Computed values

disilicon dinitride oxide (Cmc21), +1% biaxial strain in the (001) plane, other dimensions held by PBE → calculated minimum vertical band gap 4.763 eV
CrN (I4/mmm), -2.4% biaxial strain in the (001) plane by LDA → largest local spin magnetic moment μ_spin 1.397 Bohr magnetons, strain energy per atom 25.27 meV/atom, ⟨σ∥⟩ (tension positive) -21.59 GPa; vs measured: unstrained CrN (phase not stated): ordered moment 2.36 μB (for Cr, 4.2 K, low-temperature distorted phase, neutron diffraction)
SnGeS4, 2D sheet by MS2 → calculated minimum vertical band gap 1.513 eV
HfSeTe, 2D sheet by optB88-vdW (remark: doubtful) → E_vac − E_VBM 4.42 eV
NbTa3S8 (Pmm2), -1% biaxial strain in the (010) plane by PBE+D3(BJ) → calculated band gap 0.00 eV
AlGaIn2N4 (P3m1), +0.5% biaxial strain in the (11-20) plane by PBE → hole effective mass (harmonic mean over directions) 0.242 m0, strain energy per atom 0.558 meV/atom, ⟨σ∥⟩ (tension positive) 1.430 GPa
Sc3Co2Si3 (Cmcm), at 2.5 GPa by PBEsol → first-shell Si bond distance (max.) 2.993 Å, volume strain εV -1.739 %
α-Ti (P63/mmc), -1.6% biaxial strain in the (0001) plane by GFN1-xTB (tight binding) → cell volume per atom 17.9 Å^3/atom; vs measured: unstrained Ti (P63/mmc): volume 17.66 Å³/atom (diffraction)
Tl2V3Sc3C2 (P-4m2), -0.5% biaxial strain in the (110) plane by PBE → cell volume per atom 16.1 Å^3/atom
PdPtSi2 (Pmn21), -3% biaxial strain in the (001) plane, other dimensions held by BLYP → calculated band gap 0.00 eV
Ni4HCl (P2/m) by PBE → magnetic moment 0.32 μB per atom
BiScO3 (R3c) by PBE → average electron effective mass 0.71 m0
Hg3Cd3SSe5 (P3m1) by PBE (remark: without LO-TO splitting) → highest optical phonon frequency at Γ 237 cm-1
Sc2YN3 (Immm) by MACE-MPA-0 (machine-learned potential) → lowest zone-centre optic mode frequency (negative when imaginary) 178.1 cm-1
In2W2PGe (Amm2) by LDA → enthalpy of formation 0.06 eV/atom
La2Y2Lu2O9 (P3m1) by PBE → cell volume per atom 14.5 Å^3/atom
TiTe (F-43m) by SevenNet-0 (machine-learned potential) → enthalpy of formation -0.04 eV/atom
bismuth oxytelluride (I4/mmm) by PBE → cell volume per atom 21.2 Å^3/atom
α-Ta5Si3 (I4/mcm) by optB88-vdW → density of electronic states g(E) within roughly 0.4 eV on either side of the Fermi level 0.373 states/eV per atom
LuGaO3 (R32) by PBE → hole effective mass (harmonic mean over directions) 2.020 m0
Al3GaN4 (Pm), Pm order with 42% unlike pairs by LDA (remark: doubtful: it includes the strain energy of another functional's geometry) → energy measured from that of the Pm ordering with an unlike-pair fraction of 38% 0.200 meV/atom
IrMn3 (P63/mmc), +4.5% uniaxial strain along [1-100] by WC → density of electronic states g(E) within roughly 0.2 eV on either side of the Fermi level 1.091 states/eV per atom
SnSSe (P63mc) by r2SCAN+rVV10 → density of electronic states g(E) within roughly 0.2 eV on either side of the Fermi level 0.341 states/eV per atom
Mo2Hf2CN3 (R-3m) by SCAN (remark: doubtful: it includes the strain energy of another functional's geometry) → enthalpy of formation -0.85 eV/atom